When GeSiON2 (space group P21, no. 4) is calculated with r2SCAN, the frequency of the most intense Raman mode is 226 cm⁻¹, the percentage contribution of the strongest mode to the total integrated Raman intensity is 34, the Raman scattering efficiency S of the strongest mode is 100 ×10⁻⁹ per cm per sr, the total Raman scattering efficiency is 300 ×10⁻⁹ per cm per sr and the mean optical dielectric constant is 3.48.

When Co21Ge2B6 (space group Fm-3m, no. 225) (for T = 300 K) is calculated with r2SCAN (remark: metallic, and in good metals electrons carry most of the heat; the lattice part leaves out scattering by electrons, so may be too high), the κph is 5.7 W/m-K, the isotopically pure κph is 5.7 W/m-K, the lattice thermal conductivity at a grain size of 100 nm is 3.9 W/m-K, the lattice thermal diffusivity αL is 1.6 mm²/s, the isochoric volumetric heat capacity is 3.64 MJ/(m³ K) and the heat-capacity-weighted relative anharmonic linewidth (% of phonon frequency) is 1.1.

We ran HSE06+SOC on holes in Cd2SnSiAs4 (space group I-4, no. 82) and found that its maximum power factor divided by relaxation time at 300 K is 8.8 ×10¹⁰ W/(m K² s), its maximum power factor divided by relaxation time at 600 K is 30 ×10¹⁰ W/(m K² s) and its maximum power factor divided by relaxation time at 900 K is 53 ×10¹⁰ W/(m K² s).

When the yttrium gallium telluride Y2Ga2Te (space group R-3m, no. 166) is calculated with PBEsol+SOC, the unscreened plasma frequency is 2.7 eV, the root mean square electron velocity on the Fermi surface is 0.56 ×10⁶ m/s, the logarithmic average phonon frequency ω_log is 16 meV, the λ-weighted rms phonon frequency √⟨ω²⟩ is 18 meV, the EPC constant λ × second moment of the phonon energy ⟨ω²⟩ is 52 meV² and the phonon energy at 50% of the integrated e-ph coupling strength λ is 18 meV.

We ran r2SCAN on Pt2AuGa (space group P4/mmm) and found that its average volume per atom is 15.5 Å^3/atom.

We ran r2SCAN on Co2MnS4 (space group Fd-3m) and found that its distance to the convex hull is 11 meV atom⁻¹, its atomisation energy per atom is 4.18 eV atom⁻¹ and its density is 4.46 g/cm^3.

We ran r²SCAN+rVV10 on Ba2ScGaS5 (space group Cmc21) (remark: without LO-TO splitting) and found that its ω_max(Γ) is 395 cm⁻¹.

When Cs2Te3 (space group Cmc21) is calculated with HSE06+SOC, the ni(600 K) is 5.4e+15 cm^-3 and the ni(900 K) is 3.2e+17 cm^-3.

When the potassium magnesium oxide K6MgO4 (space group P63mc, no. 186) is calculated with r2SCAN, the powder d_eff is 1.01 pm/V, the maximum SHG coefficient d for parallel pump and harmonic polarizations is 2.29 pm/V and the nonlinear optical Miller delta δM is 0.141 pm/V.

We ran r2SCAN on Hf2Ni (space group I4/mcm) and found that its vib. free energy (50 K) is 22 meV atom⁻¹, its vib. free energy (100 K) is 17 meV atom⁻¹, its vib. free energy (200 K) is -8 meV atom⁻¹, its vib. free energy (298 K) is -44 meV atom⁻¹, its vib. free energy (600 K) is -199 meV atom⁻¹ and its vib. free energy (1000 K) is -464 meV atom⁻¹.

We ran r2SCAN on CaZrO3 (space group R-3) and found that its maximum phonon frequency is 695 cm⁻¹, its highest long-wavelength LO phonon frequency ωLO is 695 cm⁻¹, its arithmetic mean of the phonon frequencies is 340 cm⁻¹, its first-moment Debye temperature is 651 K, its largest phonon band gap is 0 cm⁻¹ and its zero-point vibrational energy (ZPVE) is 63.2 meV atom⁻¹.

When the barium vanadium oxide BaV6O11 (space group Cmcm, no. 63) is calculated with HSE06, the high-frequency dielectric constant is 6.57, the refractive index (RI) is 2.56, the double refraction is 0.345, the electronic zero-frequency reflectivity R(0) is 0.192 and the clamped-ion polarisability is 30.4 Å³ per formula unit.

We ran r²SCAN+U on FePtSbO6 (space group P-31c) and found that its maximum phonon frequency is 695 cm⁻¹, its arithmetic mean of the phonon frequencies is 398 cm⁻¹, its first-moment Debye temperature is 763 K, its largest phonon band gap is 80 cm⁻¹, its zero-point vibrational energy (ZPVE) is 74.0 meV atom⁻¹ and its cv at 298 K is 0.347 kJ/(kg K).

When Zn(N3)2 (space group C2, no. 5) is calculated with r2SCAN, the C44 is 6.4 GPa, the C55 is 3.7 GPa, the C66 is 14.2 GPa, the C15 is -4.1 GPa, the C25 is 2.4 GPa and the C35 is 4.4 GPa.

When Bi3O4Cl (space group C2/c, no. 15) is calculated with r2SCAN, the nearest-neighbour Bi–O distance is 2.10 Å and the nearest-neighbour Bi–Cl distance is 3.25 Å.

When LaB3O6 (C2/c) is measured, the volume is 10.60 Å³/atom (diffraction). We ran r2SCAN on δ-LaB3O6 and found that its average volume per atom is 9.1 Å^3/atom.

We ran HSE06+SOC on electrons in AgCu2AsS4 (space group I-42m) and found that its S at carrier concentration 1e+18 cm⁻³ and T = 900 K is -630 uV/K, its S at carrier concentration 1e+19 cm⁻³ and T = 900 K is -438 uV/K, its S at carrier concentration 1e+20 cm⁻³ and T = 900 K is -256 uV/K and its S at carrier concentration 1e+21 cm⁻³ and T = 900 K is -111 uV/K.

We ran r²SCAN+U and HSE06 on cubic RbMnCl3 and found that its wavenumber of the most intense infrared band is 237 cm⁻¹, its IIR of the strongest band is 442 km/mol, its sum of IR intensities is 915 km/mol and its wavenumber of the highest-lying longitudinal polar phonon is 288 cm⁻¹.

When the barium holmium indium selenide Ba2HoInSe5 (space group Cmc21, no. 36) is calculated with r²SCAN+rVV10, the average volume per atom is 29.6 Å^3/atom.

When the barium copper scandium oxide Ba3Cu3Sc4O12 (space group I4/mcm, no. 140) (for T = 300 K) is calculated with r2SCAN, the phonon frequency at 50% of cumulative κ_lat (grain size 100 nm) is 75 cm⁻¹ and the phonon frequency at 90% of cumulative κ_lat (grain size 100 nm) is 336 cm⁻¹.

When free carriers (electrons) in hexagonal BaZrSe3 is calculated with r²SCAN+SOC (remark: The undoped crystal's own electrons and holes change the coefficient by 10 μV/K or more up to 10¹⁹ per cm³ at 300 K, up to 10²⁰ at 600 K and up to 10²⁰ at 900 K, and the second set's often at heavier doping and lower temperature too. Those values, of which some even have their sign reversed, hang on the gap, and on giving electrons and holes the same relaxation time. r2SCAN can close a real gap. HSE06 gives these bands a gap of 0.02 eV), the S at carrier concentration 1e+18 cm⁻³ and T = 300 K is 19 uV/K, the S at carrier concentration 1e+19 cm⁻³ and T = 300 K is -45 uV/K, the S at carrier concentration 1e+20 cm⁻³ and T = 300 K is -116 uV/K and the S at carrier concentration 1e+21 cm⁻³ and T = 300 K is -29 uV/K.

We ran r2SCAN on Zn4BeS5 (space group I-4m2) and found that its cv at 298 K is 0.505 kJ/(kg K).

We ran r2SCAN on CaAsP (space group C2) (remark: signs depend on the cell's orientation) and found that its piezoelectric coefficient e14 is -0.08 C/m2, its piezoelectric coefficient e16 is 0.05 C/m2, its piezoelectric coefficient e21 is 0.00 C/m2, its piezoelectric coefficient e22 is 0.12 C/m2, its piezoelectric coefficient e23 is -0.02 C/m2 and its piezoelectric coefficient e25 is -0.18 C/m2.

When the zinc manganese oxide ZnMn2O4 (space group I41/a, no. 88) is calculated with r²SCAN+U and HSE06, the wavenumber of the highest-lying longitudinal polar phonon is 734 cm⁻¹.